RPBE+D3 predicts that an arsenic-for-sulfur substitution (AsS) (site 2 of 3) in Sr2Na2CS [P-6] (substituted fraction x = 1/6) has a largest local spin magnetic moment μ_spin of 0.089 Bohr magnetons.

PBEsol gives an indium-for-tin substitution (InSn) in silver tin selenide (AgSnSe2) [R-3m] (substituted fraction x = 1/7) a density of states within about 0.4 eV of the Fermi energy of 0.284 states/eV per atom.

WC+SOC predicts that a (111) slab of iridium silicide (IrSi2) (~10 Å thick, outermost Si replaced by Al) has a density of states within about 0.2 eV of the Fermi energy of 0.456 states/eV per atom.

PBE+D3(BJ) predicts that a 2D form of hafnium vanadium sulfide (HfVS4) [C2/m] (1-layer-thick film) has a cleavage energy Ecl of 0.48 J m⁻².

PBE predicts that the Ta-Mo compound TaMo [Cmmm] has a unit-cell parameter a of 3.239 Å, a cell length b of 4.661 Å and a cell length c of 4.482 Å.

PBEsol gives the (11-20) facet of Ag-Al compound AgAl [P-6m2] (8.9 Å thick layer) (remark: doubtful: it includes the strain energy of another functional's geometry) a surface energy σ of 1.06 J m⁻².

SCAN predicts that cesium vanadium bromide (CsVBr3) [P6_3/mmc] (remark: not the ground state) has a magnetization M of 0.60 μB/atom.

PBEsol predicts that the (010) facet of InGa2P2As [Imm2] (6.0 Å thick layer) has an E_vac − EF of 5.14 eV.

PBE gives In2Sb2SeTe5 [Cm] a hole effective mass (harmonic mean over directions) of 0.420 m_0.

PBEsol gives the neutral germanium vacancy (VGe) (site 2 of 2) in Ge3Si3N8 [C2] (supercell of 28 atoms) an average outward breathing displacement of the defect's nearest neighbours of -0.017 Å and a maximum host-atom displacement of 0.096 Å.

r2SCAN gives a carbon-for-nitrogen substitution (CN) (next to 3 Hf and 3 Zr) in hafnium zirconium nitride (HfZr2N3) [P-3m1] (substituted fraction x = 1/12) a density of states within about 0.4 eV of the Fermi energy of 0.293 states/eV per atom.

optB88-vdW gives the (11-20) surface of CdSnAs2 [R-3m] (4.0 Å film) an ionization potential of 5.30 eV.

PBE gives Heusler SnNi2V an average volume per atom of 13.8 Å³ per atom. In the lab, SnNi2V (Fm-3m) shows a volume of 13.74 Å³/atom (diffraction).

PET-OMat-S (machine-learned potential) gives the (11-20) facet of titanium tantalum carbide (TiTaC2) [R-3m] (9.4 Å thick layer) a surface energy σ of 3.30 J m⁻².

PW91 predicts that O substituting for F in Rb2KVF6 [Fm-3m] (8.33% O) has a net μ_spin per cell of 3 Bohr magnetons and a largest local spin magnetic moment μ_spin of 1.837 Bohr magnetons.

PET-OMat-S (machine-learned potential) predicts that a silver-for-zinc substitution (AgZn) in C15 Zn2Mg (substituted fraction x = 1/16) has a substitution energy of -0.19 eV.